| compound | space group | measured | theory | remark | heat of formation [eV atom⁻¹] |
|---|---|---|---|---|---|
| RhNiAl2 | P4/mmm | - | PET-OMat-S (machine-learned potential) | - | -0.85 |
| BiRhO2S | P4mm | - | r2SCAN+rVV10 | doubtful: it includes the strain energy of another functional's geometry | -0.78 |
| ordered InP<sub>0.5</sub>As<sub>0.5</sub> | #156 | - | PBE+D3(BJ) | - | -0.18 |
| Co<sub>3</sub>Al<sub>4</sub> | #12 | - | GGA-PBE | - | -0.17 |
| BaCa<sub>2</sub>As<sub>2</sub> | #36 | - | MACE-MPA-0 (machine-learned potential) | - | -1.14 |
| gamma-yttrium disilicate | #14 | - | GGA-PBE | - | -3.22 |
| PtSi (platinum silicide) | #221 | PtSi (Pnma): formation enthalpy -120 kJ/mol (298.15 K) | r²SCAN | doubtful: it includes the strain energy of another functional's geometry | -0.12 |
| CoNiIn | #156 | - | GGA-PBE | - | 0.17 |
| Mo<sub>2</sub>CoPdSi<sub>2</sub> | #166 | - | DFT-LDA | - | 0.26 |
| Cd3HgS2Se2 | P3m1 | - | SCAN | doubtful: it includes the strain energy of another functional's geometry | -0.61 |
| Y<sub>2</sub>ScBN<sub>4</sub> | #25 | - | PET-OMat-S (machine-learned potential) | - | -0.92 |
| ordered Hf<sub>0.25</sub>Zr<sub>0.75</sub>N | #123 | - | SevenNet-l3i5 (machine-learned potential) | - | -1.74 |